Crystal	Space group	System	Functional	Remark	Result	experiment
NiFe	Pm-3m	-	DFT (PBEsol)	-	density of states within about 0.2 eV of the Fermi energy 1.567 states/eV per atom; near-EF spin polarization -82.52 %; largest single-site spin moment (m_max) 2.685 Bohr magnetons	NiFe (alloy, Fm-3m): ordered moment 2.6 μB (for Fe, neutron diffuse scattering)
Ga2Sb2Se3Te3	No. 10	-	HSE06+D3(BJ)	-	density of states within about 0.2 eV of the Fermi energy 0.351 states/eV per atom	-
GeSi2C2	No. 160	in the SnSi2C2 lattice	DFT (LDA)	-	density of states within about 0.2 eV of the Fermi energy 0.124 states/eV per atom	-
Nb-Pd compound NbPd7	No. 225	at a pressure of 3 GPa	DFT (PBEsol)	-	density of states within about 0.2 eV of the Fermi energy 0.811 states/eV per atom; VRH shear modulus G 86.11 GPa; VRH-averaged elastic modulus E 229.8 GPa; elastic stiffness coefficient c11 300.5 GPa; elastic stiffness coefficient c12 197.2 GPa; elastic stiffness coefficient c44 121.2 GPa	-
MgAlBr6	Fm-3m	-	rSCAN	-	density of states within about 0.2 eV of the Fermi energy 0.733 states/eV per atom	-
Mn-Fe-Co-Pt compound Mn3Fe3Co2Pt2	No. 99	-	DFT (r2SCAN)	-	density of states within about 0.2 eV of the Fermi energy 0.353 states/eV per atom; near-EF spin polarization -22.10 %; largest single-site spin moment (m_max) 3.741 Bohr magnetons	-
RuWO5	Amm2	+1.5% biaxial strain in the (100) plane	WC	-	density of states within about 0.2 eV of the Fermi energy 0.241 states/eV per atom	-
GeBi2Se4	R-3m	+0.8% biaxial strain in the (0001) plane	DFT (LDA)	-	density of states within about 0.2 eV of the Fermi energy 0.429 states/eV per atom	-
SrGe2P2	R-3m	+1.5% uniaxial strain along [0001], other dimensions held	rev-vdW-DF2	-	density of states within about 0.2 eV of the Fermi energy 0.050 states/eV per atom; strain energy 0.964 meV per atom; uniaxial tensile stress (negative in compression) 1.030 GPa	-
Ti-Cu-Al compound Ti2CuAl	No. 47	+3% (001) biaxial strain	optB88-vdW	-	density of states within about 0.2 eV of the Fermi energy 0.849 states/eV per atom; strain energy 18.09 meV per atom; mean in-plane stress σ∥ (positive = tensile) 6.225 GPa	-
Cs2RbRhO6	Fm-3m	-1% biaxial strain in the (001) plane	DFT (r2SCAN)	doubtful: the average over energy may be far from the value at the Fermi level itself, and can even change the other way	density of states within about 0.2 eV of the Fermi energy 1.202 states/eV per atom	-
UReB3 (uranium rhenium boride)	No. 194	under uniaxial strain of +2.4% in the [11-20] direction, other dimensions fixed	rMS-RPBEl	-	density of states within about 0.2 eV of the Fermi energy 0.737 states/eV per atom; strain energy 11.20 meV per atom; uniaxial tensile stress (negative in compression) 12.97 GPa	-
MoVSSe3	P3m1	-	LDA (VWN)	-	density of states within about 0.2 eV of the Fermi energy 0.578 states/eV per atom	-
K2Ga2O2TeS	No. 25	-	DFT (r2SCAN)	-	density of states within about 0.2 eV of the Fermi energy 0.155 states/eV per atom	-
SrCa4Ag5	P4/mmm	-	N12	-	density of states within about 0.2 eV of the Fermi energy 0.717 states/eV per atom	-
rhombohedral LaCuO3	-	+2% [11-20] uniaxial strain	DFT (PBEsol)	-	density of states within about 0.2 eV of the Fermi energy 0.262 states/eV per atom; strain energy 1.677 meV per atom; uniaxial tensile stress (negative in compression) 2.769 GPa	-
Y2BiO2 (yttrium bismuth oxide)	No. 139	at a pressure of 2.5 GPa	DFT (PBEsol)	-	density of states within about 0.2 eV of the Fermi energy 0.118 states/eV per atom	-
Sc3S (scandium sulfide)	No. 63	+3% [010] uniaxial strain	DFT (PBEsol)	-	density of states within about 0.2 eV of the Fermi energy 0.945 states/eV per atom; strain energy 4.019 meV per atom; uniaxial tensile stress (negative in compression) 2.293 GPa	-
Sr2SnIrO6 (strontium tin iridium oxide)	No. 12	-	BEEF-vdW	-	density of states within about 0.2 eV of the Fermi energy 0.469 states/eV per atom; near-EF spin polarization -69.77 %; largest single-site spin moment (m_max) 0.584 Bohr magnetons	-
Hf4InBi	Cmmm	-	GAM	-	density of states within about 0.2 eV of the Fermi energy 0.698 states/eV per atom	-
TaMo2B2 (tantalum molybdenum boride)	No. 127	under biaxial strain of +2.4% in the (001) plane, other dimensions fixed	HISS	-	density of states within about 0.2 eV of the Fermi energy 0.387 states/eV per atom; strain energy 31.88 meV per atom; mean in-plane stress σ∥ (positive = tensile) 17.37 GPa	-
AgCu2AsSe4	No. 121	-	DFT (r2SCAN)	-	density of states within about 0.2 eV of the Fermi energy 0.084 states/eV per atom; VRH shear modulus G 20.17 GPa; VRH-averaged elastic modulus E 54.67 GPa; elastic stiffness coefficient c11 82.15 GPa; elastic stiffness coefficient c12 56.67 GPa; elastic stiffness coefficient c13 54.27 GPa	-
La-Ga compound LaGa2	No. 191	under uniaxial strain of +2% in the [1-100] direction, other dimensions fixed	SG4	-	density of states within about 0.2 eV of the Fermi energy 0.546 states/eV per atom; average vF 4.640 10⁵ m/s; strain energy 4.319 meV per atom; uniaxial tensile stress (negative in compression) 3.243 GPa	-
Nb4C5	I4/m	-	r2SCAN-L	-	density of states within about 0.2 eV of the Fermi energy 0.404 states/eV per atom	-